Simulation summary

Q: What does LDA give for rhombohedral Ca<sub>2</sub>Pd<sub>3</sub>Cu (#166)?
A: The theoretical band gap is 0.00 eV.

Q: What does r²SCAN give for Sr2Al3 (Fdd2) (on the lattice of Ca2Al3)?
A: The theoretical band gap is 0.00 eV.

Q: What does r²SCAN give for rhombohedral KNbO<sub>3</sub> (#160) (-2% biaxial strain in the (0001) plane)?
A: The theoretical band gap is 2.62 eV.

Task: estimate the HSE06 result for In5Ga3As8 (R3m) (on the lattice of In5Ga3P8).
Answer: theoretical band gap 0.98 eV

Task: estimate the SCAN+rVV10 result for 2H-Ag.
Answer: theoretical band gap 0.00 eV
When Ag (Fm-3m) is measured, the band gap is 0 eV (a metal, no gap).

Q: What does HSE03 give for rock-salt TiC (Fm-3m) (+1.5% uniaxial strain along [001], other dimensions held)?
A: The theoretical band gap is 0.00 eV.

Task: estimate the HISS result for orthorhombic PtPd (#59).
Answer: theoretical band gap 0.00 eV

Task: estimate the r²SCAN result for orthorhombic HfZrN (#31).
Answer: theoretical band gap 0.00 eV

Task: estimate the r²SCAN50 result for monoclinic MgHg<sub>2</sub>BeZn<sub>2</sub>S<sub>6</sub> (#8).
Answer: theoretical band gap 4.78 eV

Q: What does RS-DDH give for monoclinic BiSbTe<sub>2</sub>Br<sub>2</sub> (#6)?
A: The theoretical band gap is 1.52 eV.

Task: estimate the vdW-DF2 result for rhombohedral BaSrPBr (#160).
Answer: theoretical band gap 1.38 eV

Q: What does HSE06 give for InNbO4 (Cmcm)?
A: The theoretical band gap is 4.91 eV.

Task: estimate the HSE06+D3(BJ) result for monoclinic SnSeS (#10).
Answer: theoretical band gap 1.51 eV
Experimentally, SnSeS (alloy, P-3m1) has a band gap of 1.59 eV (nanostructure, diffuse reflectance).

Task: estimate the DD-RSH-CAM result for rhombohedral In<sub>3</sub>PO<sub>7</sub> (#160).
Answer: theoretical band gap 5.69 eV

Task: estimate the DD-PBE0 result for 2H-MoTe2 (P63/mmc).
Answer: theoretical band gap 1.02 eV
Measurements on it find a band gap of 1.0 eV (2H, bulk, indirect).

Q: What does r²SCAN0 give for trigonal Ga<sub>2</sub>AlSb<sub>3</sub> (#156)?
A: The theoretical band gap is 1.74 eV.

Task: estimate the LDA result for Ti2Sn3S7Se3 (P3m1) (+0.75% uniaxial strain along [11-20]) (remark: doubtful: the gap is so narrow that the bands may be crossed or inverted).
Answer: theoretical band gap 0.14 eV

Q: What does GGA-PBEsol give for SnGe3Se2STe (Pm)?
A: The theoretical band gap is 0.47 eV.

Task: estimate the HISS result for Sc3AgAl2 (P4/mmm) (remark: doubtful: it relaxed to a cell whose proportions differ from the given one's by over 8%).
Answer: theoretical band gap 0.00 eV

Task: estimate the TASK result for tetragonal LiCa<sub>2</sub>PSe (#123) (-4.5% biaxial strain in the (001) plane).
Answer: theoretical band gap 2.66 eV

Task: estimate the r²SCAN result for WRu3 (P63/mmc) (on the lattice of TaRu3).
Answer: theoretical band gap 0.00 eV

Q: What does r²SCAN-L give for orthorhombic MoCoPt<sub>2</sub> (#63)?
A: The theoretical band gap is 0.00 eV.

Task: estimate the HSE12 result for cubic FeMn (#221).
Answer: theoretical band gap 0.00 eV

Q: What does HSE06 give for SrGa4O7 (C2/c) (-0.75% uniaxial strain along [010])?
A: The theoretical band gap is 4.41 eV.